Computed values

Crystal  Symmetry  Case  expt.  Theory  Remark  Result
monoclinic KLa2NbO6  C2/m  +1% equibiaxial strain in (001)  -  HSEsol  -  volume 15.5 Å³ per atom
trigonal HfPt2SSe5  P3m1  -  -  r2SCAN+rVV10  -  density 8.262 g/cm³; mean distance to the nearest neighbour 2.540 Å; lattice constant a 3.696 Å; lattice constant c 16.91 Å; mean distance from the Hf site to its 6 nearest neighbours 2.657 Å
orthorhombic Na2Au2Se3S  Amm2  -  -  HSE06 hybrid DFT  -  computed smallest direct gap 1.645 eV; hole mass (harmonic mean over directions) 0.815 m_e
orthorhombic IrPt2Ag  Pmmm  -  -  DFT-LDA  -  computed band gap 0.00 eV
tetragonal LaCuN  P4/nmm  -  -  AM05  -  density of states within about 0.2 eV of the Fermi level 0.352 states/eV per atom
zincblende SnC  F-43m  -  -  DFT (PBEsol)  -  energy of mixing from C and Sn in the Fd-3m structure 752.7 meV/atom
Na2AgCl3  Immm  +2% biaxial strain in the (001) plane  -  HSE06 hybrid DFT  without LO-TO splitting  highest zone-center phonon frequency 167 cm⁻¹
orthorhombic TiNbZn  Imm2  using the TiNbAl cell parameters  -  r2SCAN meta-GGA  -  resistivity at 300 K 36.4 μΩ cm
tetragonal Sc3RuAg2  P4/mmm  -  -  PET-OMat-S (machine-learned potential)  without LO-TO splitting  highest zone-center phonon frequency 285 cm⁻¹
trigonal Hf2SnS6  P-3m1  -  -  rVV10  -  lowest optical phonon at the zone centre (negative if imaginary) 19.78 cm⁻¹
tetragonal AlB4P4Sb  I-4  -  -  DFT (PBEsol)  -  mean electron effective mass 0.34 electron masses
rhombohedral BiAlF6  R-3  pressurized to 8 GPa  -  HSE06 hybrid DFT  -  lattice constant a 4.884 Å; lattice constant c 13.93 Å; density 6.059 g/cm³; mean distance to the nearest neighbour 1.844 Å; shortest distance from Bi to its first shell of neighbours 2.255 Å; longest distance from Bi to its first shell of neighbours 2.255 Å
TiN  Pm-3m  -  TiN (B1, Fm-3m): Debye temperature 636 K (calorimetric, computed per mole of metal atoms, not per mole of all atoms, low-temperature specific heat); TiN (Fm-3m): Poisson's ratio 0.25, longitudinal speed of sound 9.4 km/s (Brillouin scattering), transverse speed of sound 5.72 km/s (Brillouin scattering)  DFT (PBEsol)  -  Poisson's ratio (Hill average) 0.321; longitudinal speed of sound in a polycrystal 8.708 km/s; transverse speed of sound in a polycrystal 4.468 km/s; elastic Debye temperature 662.4 K
trigonal Pt4Se3S5  P3m1  -  -  DFT-LDA  doubtful: it includes the strain energy of another functional's geometry  formation energy -0.47 eV per atom
SnGe3Si6  Imm2  +1.5% biaxial strain in the (100) plane  -  HSE06 hybrid DFT  -  computed smallest direct gap 0.543 eV; energy relative to the unstrained cell 5.828 meV/atom; mean in-plane stress, positive in tension 2.759 GPa
tetragonal YIrPO  P4/nmm  -  -  r2SCAN meta-GGA  -  formation energy -2.17 eV per atom
rhombohedral KScS2  R-3m  -  volume 22.76 Å³/atom (292 K, diffraction)  DFT-LDA  -  volume 21.4 Å³ per atom
trigonal MgZn2S3  P3m1  -  -  DFT-LDA  -  mean electron effective mass 0.18 electron masses
trigonal MgCd3S3Se  P3m1  pressurized to 3 GPa  -  r2SCAN meta-GGA  -  computed smallest direct gap 1.624 eV
monoclinic Y4Se3STe2  C2  -  -  DFT (PBEsol)  -  mean electronic relative permittivity 7.946; long-wavelength refractive index (mean over directions) 2.819
trigonal CdZn5Se6  P3m1  using the MgZn5Se6 cell parameters  unstrained CdZn5Se6 (alloy, F-43m): band gap 2.43 eV (295 K, free-exciton photoluminescence)  SOGGA  -  computed smallest direct gap 0.875 eV
tetragonal K4Na4SOSe2  I4mm  -  -  MACE-MPA-0 (machine-learned potential)  doubtful: the cell and its end members may not have kept one structure  energy of mixing from K2Na2SSe and K2Na2OSe in the P4mm structure 0.805 meV/atom
Rb2Li2MgZnSe4  C222  -  -  DFT (PBEsol)  -  lowest optical phonon at the zone centre (negative if imaginary) 56.56 cm⁻¹; mean electronic relative permittivity 4.758; long-wavelength refractive index (mean over directions) 2.181
rhombohedral Mn5S2Te3  R3m  -  -  HSE06 hybrid DFT  not the ground state  computed band gap 1.01 eV
CaMgAu2Sn  I-4m2  -  -  DFT (PBEsol)  -  formation energy -0.59 eV per atom
cubic Ag3Ga  Pm-3m  -  -  HSE06 hybrid DFT  -  density of states within about 0.2 eV of the Fermi level 0.263 states/eV per atom; mean Fermi velocity 12.92 10⁵ m/s
rhombohedral MgTl2Se4  R-3m  -  -  HSE06+D3(BJ)  -  volume 26.8 Å³ per atom
monoclinic Cu2ZnGeSeSTe2  Cm  using the Cu2ZnSiSeSTe2 cell parameters  -  MACE-MPA-0 (machine-learned potential)  -  lowest optical phonon at the zone centre (negative if imaginary) 53.56 cm⁻¹
cubic Y2PdAg  Fm-3m  -  -  PET-OMAD-S (machine-learned potential)  -  formation energy -0.60 eV per atom
NaNiO2  P21/c  -  -  HSE06 hybrid DFT  -  net magnetic moment 0.25 μB per atom
SrCaB4C4  I422  -  -  SG4  -  hole mass (harmonic mean over directions) 0.501 m_e; shear modulus (Hill average) 97.30 GPa; Young's modulus (Hill average) 236.3 GPa; highest zone-centre vibration of the computed cell 1287 cm⁻¹; energy of mixing from CaB2C2 and SrB2C2 in the I4/mcm structure 12.10 meV/atom; Poisson's ratio (Hill average) 0.214
trigonal SnCSi  P-3m1  -  -  HSE06 hybrid DFT  -  elastic constant C33 268.1 GPa; elastic constant C44 66.70 GPa; Poisson's ratio (Hill average) 0.219; longitudinal speed of sound in a polycrystal 6.600 km/s; transverse speed of sound in a polycrystal 3.958 km/s; elastic Debye temperature 504.6 K